GGA-PBEsol predicts that GeSi2N4 (space group Pm) (+0.75% biaxial strain in the (100) plane) has a computed smallest direct gap of 3.411 eV.

As measured, YTaO4 (P2/c) has an optical gap of 5.1 eV (at an unstated temperature, from absorption and luminescence, on a powder). HSE06@PBE gives M'-YTaO4 (at 5 GPa) a computed Eg of 5.91 eV.

r2SCAN meta-GGA gives orthorhombic In4GaP5 (space group Imm2) (-1.2% uniaxial strain along [001]) an a of 4.123 Å, a b of 20.65 Å, a cell length c of 5.745 Å, a calculated density of 4.643 g/cm3, an average nearest-neighbor distance of 2.476 Å and a minimum first-shell distance around P of 2.367 Å.

mBJ gives scheelite-type AgTcO4 (space group I41/a) (at 3 GPa) (remark: doubtful) a hole conductivity effective mass (directional harmonic mean) of 2.587 mₑ.

MACE-MPA-0 (machine-learned potential) predicts that tetragonal Re2MoO9 (space group P4/mmm) has a VRH shear modulus G of 111.3 GPa, a Young's modulus (Voigt–Reuss–Hill average) of 283.1 GPa, a C11 of 550.5 GPa, a C12 of 39.38 GPa, a C13 of 34.47 GPa and a C33 of 546.3 GPa.

GGA-PBE gives InSc2AlO6 (space group R3) a hole conductivity effective mass (directional harmonic mean) of 1.832 mₑ.

GGA-PBE gives Ge7C (space group Amm2) a density of states within about 0.2 eV of the Fermi energy of 0.130 states/eV per atom.

GGA-PBE gives cubic Ba2PbSnO6 (space group Fm-3m) an E_form of -1.92 eV atom⁻¹.

GGA-PBE gives rhombohedral NiAu (space group R-3m) (-1% biaxial strain in the (0001) plane) an a of 2.781 Å, a cell length c of 12.99 Å, a calculated density of 14.64 g/cm3, an average nearest-neighbor distance of 2.695 Å, a minimum first-shell distance around Ni of 2.695 Å and a maximum distance from Ni to its first-shell neighbors of 2.781 Å.

GGA-PBEsol gives CsPbIClBr (space group Pmmm) a wavenumber of the lowest-lying optical phonon at the Brillouin zone centre (negative if imaginary) of -35.44 1/cm.

revPBE gives orthorhombic AuCuO (space group Cmme) (at 1.5 GPa) a computed Eg of 0.20 eV.

GFN1-xTB (tight binding) predicts that wurtzite BP (+3% uniaxial strain along [11-20], other dimensions held) has a wavenumber of the lowest-lying optical phonon at the Brillouin zone centre (negative if imaginary) of 190.4 1/cm.

DFT-LDA gives litharge-type SnO (+2% biaxial strain in the (001) plane) (remark: without LO-TO splitting) a highest phonon wavenumber at q = 0 (without LO–TO splitting) of 438 1/cm.

SevenNet-l3i5 (machine-learned potential) predicts that Al3As2Sb (space group P3m1) (+1.5% uniaxial strain along [1-100]) has an energy relative to the unstrained structure of 1.288 meV atom⁻¹ and a uniaxial tensile stress (negative in compression) of 1.069 GPa.

In experiments on GaP0.5As0.5 (alloy, F-43m), the smallest direct gap is 2.04 eV (polycrystal, 1e+17 carriers per cm³, 300 K, electroreflectance). PBEsol0 predicts that CuAu-ordered Ga2PAs has a computed smallest direct gap of 2.127 eV.

GGA-PBEsol predicts that tetragonal PdSe (space group P42/m) has a density of states within about 0.4 eV of the Fermi energy of 0.215 states/eV per atom, a VRH shear modulus G of 21.49 GPa, a Young's modulus (Voigt–Reuss–Hill average) of 60.58 GPa, a C11 of 144.6 GPa, a C12 of 92.50 GPa and a C13 of 90.63 GPa.

In experiments on MgSiO3 (enstatite, Pbca), the band gap is 8.8 eV (300 K, normal-incidence specular reflectance). GW (G0W0@PBEsol) predicts that MgSiO3 (space group R32) has a computed smallest direct gap of 7.728 eV.

In the lab, ZnS (phase not stated) shows an electron mass of 0.28 m_e (300 K). r2SCAN meta-GGA gives 8H-ZnS an electron effective mass of 0.20 mₑ.

GGA-PBEsol predicts that monoclinic Ti5Nb2NiSi8 (space group Pm) has an atomic volume of 14.5 Å³ per atom.

GGA-PBE gives monoclinic Ge4S3Se5 (space group C2) (+2% biaxial strain in the (001) plane, other dimensions held) an average nearest-neighbor distance of 2.325 Å, a minimum first-shell distance around Ge of 2.266 Å and a maximum distance from Ge to its first-shell neighbors of 2.405 Å.

GGA-PBE predicts that monoclinic Mg3Zn2Cd3Se8 (space group Pm) (on the lattice of Mg3Zn2Cd3S8) has an electron effective mass of 0.10 mₑ.

GGA-PBEsol gives orthorhombic GeSnO3 (space group Amm2) an E_form of -1.19 eV atom⁻¹.

DFT-LDA gives orthorhombic WMo2ReS8 (space group Pmm2) (+1.5% uniaxial strain along [001]) a density of states within about 0.4 eV of the Fermi energy of 0.235 states/eV per atom.

PET-MAD-S 1.6 (machine-learned potential) predicts that monoclinic Ta2NbWS8 (space group P2/m) has an atomic volume of 19.0 Å³ per atom.

PET-MAD-S 1.6 (machine-learned potential) predicts that trigonal SnTi2CGe2 (space group P3m1) (remark: doubtful: it includes the strain energy of another functional's geometry) has an E_form of 0.22 eV atom⁻¹.

GGA-PBE predicts that tetragonal In3Ga2As5 (space group I-4m2) has an a of 4.251 Å, a cell length c of 30.14 Å, a calculated density of 5.237 g/cm3, an average nearest-neighbor distance of 2.592 Å, a minimum first-shell distance around Ga of 2.529 Å and a maximum distance from Ga to its first-shell neighbors of 2.535 Å.

GGA-PBE predicts that GaBAsSb (space group R3m) has an atomic volume of 21.1 Å³ per atom.

GFN1-xTB (tight binding) gives monoclinic W2Mo2S5Se3 (space group Pm) (remark: doubtful) an electron effective mass of 0.89 mₑ.

HSE06@PBE predicts that a sheet of Ba3SnO4 (remark: doubtful) has an EA of 2.98 eV.

In experiments on InP (F-43m), the volume is 25.27 Å³/atom (diffraction). GGA-PBEsol gives WZ InP an atomic volume of 25.3 Å³ per atom.

mBJ predicts that HgTiO3 (space group R-3c) (+2% uniaxial strain along [1-100]) has an electron effective mass of 0.63 mₑ.

r2SCAN meta-GGA predicts that tetragonal HfTa2Nb2N5 (space group I4mm) (+1.5% biaxial strain in the (001) plane) (remark: doubtful) has a density of states within about 0.2 eV of the Fermi energy of 0.365 states/eV per atom.